| Compound | Symmetry | System | Theory | Remark | Electron work function [eV] | measured |
|---|---|---|---|---|---|---|
| Pt5Pd4 | Immm | (010)-oriented surface, 16.5 Å thick film | DFT-r2SCAN | - | 5.15 | - |
| FeSi2 | P4/mmm | (101) surface, 7.1 Å film | SG4 | - | 4.52 | FeSi2 (Cmce): work function = 4.7 eV (film, ultraviolet photoelectron spectroscopy) |
| MgAg2Cu | - | thin film exposing the (100) face, film thickness ca. 10 Å, Miller indices {110} referred to the underlying tetragonal lattice | DFT-HSE06 | doubtful: the k-mesh, or the interpolation on it, may be too coarse | 3.93 | - |
| AgAuPdSn | P3m1 | (11-20)-oriented surface, 7.7 Å thick film | TM | - | 4.36 | - |